Calculated properties

According to DFT-r2SCAN, NaZnP (sodium zinc phosphide) (#129) has an electronic permittivity by r2SCAN of 7.86.
According to DFT-PBEsol, gallium mononitride (#156) (carriers: holes, per-atom: 0.05) has a superconducting temperature with 0.05 holes per atom of 4.1 K, a superconducting temperature by anisotropic theory with 0.05 holes per atom of 9.4 K, an electron-phonon coupling λ with 0.05 holes per atom of 0.55 and a logarithmic mean energy of the phonons that couple with 0.05 holes per atom of 23.9 meV.
According to DFT-PBEsol, a (4-1-32) slab of Cs6ZnTl6Ge6 (cesium zinc thallium germanide) (#148) (remark: perhaps lowered by a distortion) has a surface energy of 0.20 J/m².
According to DFT-r2SCAN, Ti2CO (#166) has a shear modulus of 145 GPa and a Young's modulus of 362 GPa.
According to PBEsol, from the optical spectrum, Sr2AlRhO6 (strontium aluminum rhodium oxide) (#225) (wavelength: 555, thickness: 200) has a plasma energy of the free electrons of 2.25 eV.
According to DFT-r2SCAN, intermetallic Sc3Fe (#63) has a largest atomic moment of 2.04 μB, a magnetisation of 0.00 T, a size of the spin polarisation at Fermi level of 0.00 % and a lead of parallel spins over the best other order of -55 meV per magnetic atom.
At the Boltzmann equation in r²SCAN level, BeAl2SiN4 (#82) (temperature: 300, grain: 20) shows a mean lattice thermal conductivity at 300 K by the Boltzmann equation in r2SCAN of 131.27 W/(m K), a lattice thermal conductivity in its worst direction at 300 K by the Boltzmann equation in r2SCAN of 123.32 W/(m K), a ratio of the best direction's lattice thermal conductivity to the worst's at 300 K by the Boltzmann equation in r2SCAN of 1.10, a mean width of the phonons, as a share of their frequency, at 300 K by the Boltzmann equation in r2SCAN of 0.20 %, a share of the lattice thermal conductivity that is tunnelling between modes at 300 K by the Boltzmann equation in r2SCAN of 0.00 % and a mean lattice thermal conductivity in r2SCAN at 300 K in grains of 20 nm of 20.4 W/(m K).
At the r²SCAN+rVV10 level, intermetallic Nd3Th (#221) (remark: 4f moments left out) shows a magnetic moment of 0.00 μB per atom.
According to DFT-HSE06, Al2BiSb (aluminum bismuth antimonide) (#122) has a theoretical band gap of 1.27 eV.
According to HSE06+D3, NbReSe4 (niobium rhenium selenide) (#51) has a magnetic moment of 0.00 μB per atom.
According to DFT-r2SCAN, ReRuOsB6 (rhenium ruthenium osmium boride) (#164) has a magnetic moment of 0.00 μB per atom.
According to r²SCAN+rVV10, Rb2AgVSe4 (rubidium silver vanadium selenide) (#70) has a volume of 30.1 Å³ per atom. Experimentally, Rb2AgVSe4 (Fddd) has a volume of 30.71 Å³/atom (diffraction).